W$_2$Hf$_2$CaS$_6$ (P4/mmm) was studied in PW91, where its electronic DOS in a window of about ±0.4 eV centered on the Fermi energy equals 0.314 states/eV per atom.
Cu$_8$Cs$_3$Se$_6$ (C2/m) (+0.5% (001) biaxial strain) was studied in vdW-DF-cx (remark: doubtful), where its electronic DOS in a window of about ±0.4 eV centered on the Fermi energy equals 0.239 states/eV per atom.
In the lab, Cr2NiO4 (Fddd) shows an ordered moment of 1.83 μB (for Ni, 2 K, neutron powder diffraction). Within PBE, Cr$_2$NiO$_4$ (Fd$\bar{3}$m) is found to have an electronic DOS in a window of about ±0.4 eV centered on the Fermi energy of 0.480 states/eV per atom, a near-E$_F$ spin polarization of 98.64 % and a largest single-site spin moment (m$_{max}$) of 2.654 Bohr magnetons.
Within r2SCAN+rVV10, SnGeBi$_4$Te$_8$ (C2/m) (-0.75% (001) biaxial strain) is found to have an electronic DOS in a window of about ±0.4 eV centered on the Fermi energy of 0.417 states/eV per atom.
AlB2As3 (P-3m1) (at 3 GPa) was studied in PBE+D3(BJ), where its electronic DOS in a window of about ±0.4 eV centered on the Fermi energy equals 0.329 states/eV per atom.
Within PBE, Sr3FeMoO7 (I4mm) (remark: doubtful) is found to have an electronic DOS in a window of about ±0.4 eV centered on the Fermi energy of 0.334 states/eV per atom, a near-E$_F$ spin polarization of -37.08 % and a largest single-site spin moment (m$_{max}$) of 3.326 Bohr magnetons.
Within optB88-vdW, WNbSe$_4$ (P$\bar{3}$m1) is found to have an electronic DOS in a window of about ±0.4 eV centered on the Fermi energy of 0.403 states/eV per atom.
AlNbC2 (P3m1) was studied in SCAN, where its electronic DOS in a window of about ±0.4 eV centered on the Fermi energy equals 0.133 states/eV per atom.
Within PBE, Fe3Co2Pt (P4/mmm) is found to have an electronic DOS in a window of about ±0.4 eV centered on the Fermi energy of 0.938 states/eV per atom, a near-E$_F$ spin polarization of -49.45 % and a largest single-site spin moment (m$_{max}$) of 2.780 Bohr magnetons.
Within r²SCAN, IrW$_3$Ti$_4$Si$_8$ (Pm) is found to have an electronic DOS in a window of about ±0.4 eV centered on the Fermi energy of 0.607 states/eV per atom.
Within PBEsol, MoSnPt2S8 (C2/m) is found to have an electronic DOS in a window of about ±0.4 eV centered on the Fermi energy of 0.383 states/eV per atom, a near-E$_F$ spin polarization of 25.00 % and a largest single-site spin moment (m$_{max}$) of 1.034 Bohr magnetons.
In experiments on CrAu4 (Au4X structure, I4/m), the ordered moment is 3.2 μB (for Cr, literature magnetic measurement). CrAu4 (I4/m) (spins alternating (001) planes) was studied in PBE, where its electronic DOS in a window of about ±0.4 eV centered on the Fermi energy equals 0.392 states/eV per atom, its largest single-site spin moment (m$_{max}$) equals 3.561 Bohr magnetons and its energy relative to the FM-initialized state equals -102.0 meV per Cr atom.
Al$_8$CoY$_2$ (P4/mmm) (10 GPa) was studied in rSCAN, where its electronic DOS in a window of about ±0.4 eV centered on the Fermi energy equals 0.277 states/eV per atom.
CoFeB$_2$ (P2$_1$/m) was studied in r²SCAN, where its electronic DOS in a window of about ±0.4 eV centered on the Fermi energy equals 0.533 states/eV per atom, its near-E$_F$ spin polarization equals -40.53 % and its largest single-site spin moment (m$_{max}$) equals 1.630 Bohr magnetons.
In3Al3N4As2 (P3m1) (+0.75% biaxial strain in the (0001) plane) was studied in LAK, where its electronic DOS in a window of about ±0.4 eV centered on the Fermi energy equals 0.043 states/eV per atom.
Within PBEsol, Al$_9$NbZr$_2$ (C2/m) (lattice parameters set to Ti$_2$NbAl$_9$ values) is found to have an electronic DOS in a window of about ±0.4 eV centered on the Fermi energy of 0.300 states/eV per atom.
FeCr$_5$Se$_3$Te$_3$ (P3m1) (-0.5% (0001) biaxial strain) was studied in r²SCAN, where its electronic DOS in a window of about ±0.4 eV centered on the Fermi energy equals 0.599 states/eV per atom, its near-E$_F$ spin polarization equals 9.07 % and its largest single-site spin moment (m$_{max}$) equals 3.803 Bohr magnetons.
PtBi2 (P31m) was studied in r2SCAN+D3(BJ), where its electronic DOS in a window of about ±0.4 eV centered on the Fermi energy equals 0.386 states/eV per atom.
FePt3Ni2 (P2/m) (+1.6% biaxial strain in the (001) plane) was studied in PBEsol, where its electronic DOS in a window of about ±0.4 eV centered on the Fermi energy equals 1.238 states/eV per atom, its near-E$_F$ spin polarization equals -33.58 %, its largest single-site spin moment (m$_{max}$) equals 2.941 Bohr magnetons, its strain energy equals 8.890 meV/atom and its mean biaxial stress (tension positive) equals 6.767 GPa.
NiPdPtFe$_3$ (Amm2) (uniaxial ε_[100] = +1.6%, ε$_⊥$ = 0) was studied in PBE, where its electronic DOS in a window of about ±0.4 eV centered on the Fermi energy equals 0.807 states/eV per atom, its near-E$_F$ spin polarization equals -54.66 %, its largest single-site spin moment (m$_{max}$) equals 2.941 Bohr magnetons, its strain energy equals 3.074 meV/atom and its σ$_{uniaxial}$ (tensile > 0) equals 4.920 GPa.
Within LDA, Ni$_5$Ge$_3$ (C2/c) is found to have an electronic DOS in a window of about ±0.4 eV centered on the Fermi energy of 0.524 states/eV per atom.
Within PBEsol, Ga$_3$Re (P4$_2$/mnm) is found to have an electronic DOS in a window of about ±0.4 eV centered on the Fermi energy of 0.500 states/eV per atom.
W$_2$TeO$_9$ (P4/mmm) (+2% biaxial (001) strain at constant perpendicular cell length) was studied in rev-vdW-DF2, where its electronic DOS in a window of about ±0.4 eV centered on the Fermi energy equals 0.171 states/eV per atom.
Within r²SCAN, GaPtHf$_2$ (Pmmm) is found to have an electronic DOS in a window of about ±0.4 eV centered on the Fermi energy of 0.773 states/eV per atom.
Within PBEsol, V$_3$Ga$_3$N$_8$ (P$\bar{6}$) (+2% (0001) biaxial strain) (remark: doubtful) is found to have an electronic DOS in a window of about ±0.4 eV centered on the Fermi energy of 0.153 states/eV per atom.
Ni$_3$GeSi$_2$ (Pm) (uniaxial [001] strain of -1%) was studied in LDA, where its electronic DOS in a window of about ±0.4 eV centered on the Fermi energy equals 0.302 states/eV per atom.
Within PBEsol, In$_2$Pt$_3$ (P6$_3$/mmc) (uniaxial [0001] strain of -0.75%) (remark: doubtful) is found to have an electronic DOS in a window of about ±0.4 eV centered on the Fermi energy of 0.205 states/eV per atom.
Within LDA, W$_3$NbSe$_8$ (Imm2) (remark: doubtful) is found to have an electronic DOS in a window of about ±0.4 eV centered on the Fermi energy of 0.264 states/eV per atom.
Within r²SCAN, V$_3$MoSe$_8$ (C2/m) is found to have an electronic DOS in a window of about ±0.4 eV centered on the Fermi energy of 0.410 states/eV per atom, a near-E$_F$ spin polarization of 63.87 % and a largest single-site spin moment (m$_{max}$) of 1.743 Bohr magnetons.
Within r²SCAN, Ge8Si7C (Cm) is found to have an electronic DOS in a window of about ±0.4 eV centered on the Fermi energy of 0.062 states/eV per atom.
Within optB86b-vdW, GaCuSTe (Amm2) is found to have an electronic DOS in a window of about ±0.4 eV centered on the Fermi energy of 0.215 states/eV per atom.
Within LDA, Pt$_2$S$_2$SeTe (C2/m) (uniaxial [010] strain of +1%) is found to have an electronic DOS in a window of about ±0.4 eV centered on the Fermi energy of 0.238 states/eV per atom.